Calculated properties

Compound	Space group	System	experiment	Theory	Remark	Result
Sc3C2	P-3m1, no. 164	under 5 GPa	-	LDA	-	calculated bandgap 0.00 eV
GaGeSb	R-3m, no. 166	-	-	HSE	-	calculated bandgap 0.00 eV
SiI4	I-42m, no. 121	-	-	HSE06+BSE	-	exciton binding energy (lowest direct state) 1.545 eV; lowest bright exciton energy 3.013 eV
Y6Co4NiPd	I4/mmm, no. 139	-	-	PBEsol+DMFT	-	max. long-lived d moment (PM state) 0.548 μB; largest instantaneous d-shell magnetic moment 1.520 μB; QP mass enhancement 1.993
SrCo2O3	Cmmm, no. 65	-	-	HSE	doubtful: the cell isn't fully relaxed	maximum local spin moment 2.605 μB
BaBe2P2	I4/mmm, no. 139	-	-	GGA-PBEsol	-	Hill shear modulus 51.37 GPa; aggregate Young's modulus Y (VRH) 124.5 GPa; elastic tensor component C11 162.7 GPa; elastic tensor component C12 18.36 GPa; elastic tensor component C13 41.66 GPa; elastic tensor component C33 120.8 GPa
L12 Ni3Pd	Pm-3m	-	-	MACE-MPA-0 (machine-learned potential)	-	minimum optical phonon frequency ω_min at the Γ point (imaginary modes negative) 149.7 1/cm
Ta10MoW	C2/m	+1.5% biaxial strain in the (001) plane, other dimensions held	-	HSE	-	calculated bandgap 0.00 eV
Ca2IrCuN2	Pmmm, no. 47	-	-	GGA-PBEsol	-	minimum optical phonon frequency ω_min at the Γ point (imaginary modes negative) 74.63 1/cm
CsCuI2	P4/nmm	-	-	r²SCAN+D4	without LO-TO splitting	maximum zone-center phonon frequency (no LO-TO splitting) 156 1/cm
Ba2AlNbO6	Fm-3m, no. 225	-	-	optPBE-vdW	-	formation energy from the elements -3.24 eV/atom
Pb4SSe2Te	R3m, no. 160	-	-	GGA-PBEsol	-	formation energy from the elements -0.50 eV/atom
CsTlGeCl5Br	Imm2, no. 44	-	-	rev-vdW-DF2	without LO-TO splitting	maximum zone-center phonon frequency (no LO-TO splitting) 278 1/cm
BaCa5HfO8	Immm, no. 71	-	-	GGA-PBEsol	-	transverse sound velocity v_t of the polycrystalline aggregate 3.628 km/s; θ_D^el 483.4 K
Sc2HfZrN2O4	C2, no. 5	-	-	r²SCAN	-	average distance from the Sc site to its 5 nearest neighbors 2.164 Å
NaCa2PO	P4/mmm	-	-	GGA-PBEsol	-	θ_D^el 537.9 K
Ta4WTi	P4/mmm, no. 123	-	-	GGA-PBEsol	-	cell volume per atom 17.0 Å³ per atom
CdHgZn2Te4	P-42m, no. 111	-	-	HSE	-	cell volume per atom 32.0 Å³ per atom
TaMo5	Cmmm, no. 65	under biaxial strain of +2% in the (001) plane, other dimensions fixed	-	HSE	-	minimum optical phonon frequency ω_min at the Γ point (imaginary modes negative) 151.3 1/cm
CuInSiSe4	I-4, no. 82	-	-	LDA	-	cell volume per atom 23.5 Å³ per atom
HgAlSbTe	R3m	-	-	r²SCAN	-	ρ_calc 6.155 g cm⁻³; mean nearest-neighbor separation 2.680 Å; lattice parameter a 4.477 Å; lattice parameter c 22.24 Å; average distance from the Hg site to its 4 nearest neighbors 2.835 Å
Ag2O	Cmcm, no. 63	-	Ag2O (Pn-3m): volume 17.50 Å³/atom (diffraction)	r²SCAN+D4	-	cell volume per atom 15.5 Å³ per atom
Ag2SiTe3	Cmc21, no. 36	-	-	AM05	-	m_e* 0.08 m_0
In3Ga3SSe5	Cm	+1.5% biaxial strain in the (001) plane	-	rVV10	-	minimum optical phonon frequency ω_min at the Γ point (imaginary modes negative) 41.89 1/cm